Simulation summary

PBE+D3(BJ) run on tetragonal SnO, +2% equibiaxial strain in (001) finished: volume = 17.9 Å³ per atom; vs measured: unstrained SnO (P4/nmm): volume 17.46 Å³/atom (diffraction)
DFT-r2SCAN run on B1 KF (remark: without LO-TO splitting) finished: highest-frequency Γ mode without LO–TO splitting = 197 cm^-1; vs measured: highest zone-centre phonon 185.8 cm⁻¹
DFT-PBE run on BaPbTi2O6 (Pmm2), +3% equibiaxial strain in (100) finished: calculated Eg = 2.21 eV
DFT-PBE run on MoP (P-6m2) finished: volume = 14.5 Å³ per atom; vs measured: volume 14.35 Å³/atom (diffraction)
DFT-PBE run on SrCuSb (P63/mmc) finished: calculated Eg = 0.00 eV
DFT (LDA) run on PbGe2Se3 (P-3m1) finished: volume = 22.9 Å³ per atom
PBE+D3(BJ) run on BiTaSe4 (P-6m2), -1.5% equibiaxial strain in (0001) finished: relative change in the (0001) interplanar spacing = 0.909 %
DFT (LDA) run on Ta3C2 (R3m) finished: formation enthalpy = -0.60 eV/atom
WC run on Ga2TeSe, 2D sheet finished: calculated Eg = 1.22 eV
DFT-PBE run on LiRhAl2 (Fm-3m) finished: formation enthalpy = -0.71 eV/atom
PET-MAD-S 1.6 (machine-learned potential) run on TaSi4C5 (R3m) finished: elastic constant C44 = 109.4 GPa, ν (Hill average) = 0.217, aggregate compressional wave velocity VP = 8.664 km s⁻¹, polycrystalline shear wave velocity = 5.207 km s⁻¹, θD from elastic constants = 768.8 K
MACE-MPA-0 (machine-learned potential) run on Ga3N2As (P3m1) finished: formation enthalpy = -0.21 eV/atom
DFT-PBEsol run on Bi2SSeTe, sheet finished: calculated direct band gap = 1.298 eV
DFT-PBEsol run on HgBe4SSe4 (Imm2) finished: volumetric mass density = 5.305 g/cm³, average nearest-neighbor distance ⟨dNN⟩ = 2.236 Å, unit-cell edge length a = 3.669 Å, unit cell dimension b = 3.696 Å, c-axis lattice parameter = 26.99 Å, Hg-site bond length averaged over the 4 nearest neighbours = 2.568 Å
DFT (LDA) run on InGaS2 (R3m) finished: hole effective mass mh* harmonically averaged over directions = 0.249 m_e
r2SCAN+rVV10 run on ZnCd3O4 (I4mm) (remark: doubtful: it includes the strain energy of another functional's geometry) finished: formation enthalpy = -1.02 eV/atom
WC run on rock-salt GeSe (Fm-3m) finished: compression modulus = 68 GPa; vs measured: GeSe (Pnma): bulk modulus 37.9 GPa
PET-OMAD-S+D3(BJ) (machine-learned potential) run on In3GaSe4 (P3m1), +2% equibiaxial strain in (0001) finished: strain-induced change in total energy = 5.509 meV/atom, mean biaxial stress (tension positive) = 1.604 GPa
HSE06@PBE run on Cd2PI (P3m1) finished: calculated Eg = 0.81 eV
rSCAN run on RhCo (Pm-3m) finished: mean density of states in a window of roughly ±0.2 eV centred on EF = 0.699 states/eV per atom, average Fermi velocity = 5.088 10⁵ m/s, near-EF spin polarization = -76.56 %, max. atomic spin moment ms = 2.275 Bohr magnetons
DFT-PBE run on Mg3ZnO4 (C2/m), -3.6% equibiaxial strain in (001) finished: calculated direct band gap = 3.986 eV
RPBE run on Hf3TiO8 (P-4m2), lattice fixed to that of Hf3ZrO8 finished: calculated Eg = 2.23 eV
DFT-PBEsol run on Ag3In (P-6m2) finished: formation enthalpy = 0.03 eV/atom
SevenNet-l3i5 (machine-learned potential) run on ZrAuSiAs (P4/nmm) finished: lowest Γ-point phonon frequency excluding acoustic modes (imaginary reported as negative) = -61.55 cm^-1
DFT-r2SCAN run on ThPd2Ge2 (I4/mmm) finished: volumetric mass density = 10.35 g/cm³, average nearest-neighbor distance ⟨dNN⟩ = 2.653 Å, unit-cell edge length a = 4.323 Å, c-axis lattice parameter = 10.13 Å, Pd-site bond length averaged over the 4 nearest neighbours = 2.524 Å
DFT-PBEsol run on Cu2SeTe (P-6m2) (remark: without LO-TO splitting) finished: highest-frequency Γ mode without LO–TO splitting = 188 cm^-1
DFT-r2SCAN run on SnGeSi4 (Cm), uniaxial strain ε = +0.8% along [100] finished: longest Si–neighbour distance in the first coordination sphere = 2.612 Å, average Poisson strain = -0.146 %
DFT-PBEsol run on TaVN2 (P-6m2) finished: lowest Γ-point phonon frequency excluding acoustic modes (imaginary reported as negative) = 229.0 cm^-1
MACE-MPA-0 (machine-learned potential) run on Al2O3 (R-3) finished: volume = 9.2 Å³ per atom; vs measured: Al2O3 (R-3c): volume 8.50 Å³/atom (diffraction)
DFT-r2SCAN run on Hf2TiMoN4 (P4mm), at 6 GPa finished: unit-cell edge length a = 3.105 Å, c-axis lattice parameter = 8.785 Å, volumetric mass density = 10.92 g/cm³, average nearest-neighbor distance ⟨dNN⟩ = 2.106 Å, shortest Hf nearest-neighbour distance = 2.107 Å, longest Hf–neighbour distance in the first coordination sphere = 2.347 Å
GFN1-xTB (tight binding) run on TiGeSi4N8 (Pm) finished: hole effective mass mh* harmonically averaged over directions = 2.141 m_e
revPBE run on CoAlNi (P3m1) finished: mean density of states in a window of roughly ±0.4 eV centred on EF = 1.006 states/eV per atom, max. atomic spin moment ms = 1.081 Bohr magnetons